- trigonal AsKS2 (space group P-3m1, trigonal): r2SCAN cell volume per atom 23.2 Å³ per atom
- tetragonal Au4Zr (space group I4/m, tetragonal): EAM (force field) cell volume per atom 18.8 Å³ per atom
- tetragonal PtTa (space group P4/nmm, tetragonal): SCAN cell volume per atom 16.3 Å³ per atom
- Ba2SrMg2As4 (space group C2/m): PBEsol cell volume per atom 27.6 Å³ per atom
- rhombohedral barium bismuthate (space group R3, rhombohedral): vdW-DF3-opt1 cell volume per atom 18.1 Å³ per atom; vs lab value: BaBiO3 (C2/m): volume 16.51 Å³/atom (diffraction)
- In4AlPAs4 (space group Imm2), +3% uniaxial strain along [100]: LDA cell volume per atom 26.2 Å³ per atom
- trigonal Bi2CaMg2 (space group P-3m1, trigonal), under 2 GPa: PBEsol cell volume per atom 28.1 Å³ per atom; vs lab value: Bi2CaMg2 (P-3m1) at ambient pressure: volume 29.76 Å³/atom (diffraction)
- tetragonal CdLi2Se4Si (space group I-4, tetragonal), uniaxial [100] strain of -2.4%: PET-OMat-S (machine-learned potential) cell volume per atom 24.7 Å³ per atom
- cubic InPd3 (space group Pm-3m, cubic), uniaxial [110] strain of +1.6%: PBEsol cell volume per atom 15.7 Å³ per atom
- rhombohedral C6MgN6O6Pb2 (space group R-3, rhombohedral): MACE-MPA-0 (machine-learned potential) cell volume per atom 11.3 Å³ per atom
- tetragonal ordered BeS0.5Se0.5 (space group P-4m2, tetragonal), uniaxial [110] strain of -0.8%: CHGNet 0.3.0 (machine-learned potential) cell volume per atom 15.9 Å³ per atom
- hexagonal Br6Mg2Sr (space group P-62m, hexagonal): PET-MAD-S 1.6 (machine-learned potential) cell volume per atom 27.3 Å³ per atom
- monoclinic FInMoO4 (space group C2/m, monoclinic): vdW-DF3-opt2 cell volume per atom 16.8 Å³ per atom
- cubic MgNV3 (space group Pm-3m, cubic): SevenNet-0 (machine-learned potential) cell volume per atom 12.4 Å³ per atom
- tetragonal Cu3Sc3Se8Si (space group P-4, tetragonal), ε_biax = -3.6% in the (001) plane: PBEsol cell volume per atom 23.3 Å³ per atom
- trigonal ordered Sn0.25Ge1.75C (space group P3m1, trigonal): PBEsol cell volume per atom 15.8 Å³ per atom
- tetragonal Co6HfSc4Ti (space group I4/mmm, tetragonal): r2SCAN (remark: doubtful) cell volume per atom 15.2 Å³ per atom
- tetragonal CuHgNaSe4Sn (space group I-4, tetragonal): SOGGA cell volume per atom 26.7 Å³ per atom
- orthorhombic Au4HfSi (space group Cmmm, orthorhombic): PET-MAD-S 1.6 (machine-learned potential) cell volume per atom 17.6 Å³ per atom
- hexagonal ordered MoAs0.4P0.6 (space group P-6m2, hexagonal): LDA cell volume per atom 14.6 Å³ per atom
- orthorhombic scandium niobate (space group Cmc2_1, orthorhombic): TM cell volume per atom 12.6 Å³ per atom
- cubic MgMn4Nb (space group F-43m, cubic): r2SCAN cell volume per atom 16.8 Å³ per atom
- trigonal As3GaN4 (space group P3m1, trigonal): r2SCAN cell volume per atom 14.1 Å³ per atom
- monoclinic CdHgSSe3Zn2 (space group Cm, monoclinic): HSE06 cell volume per atom 25.1 Å³ per atom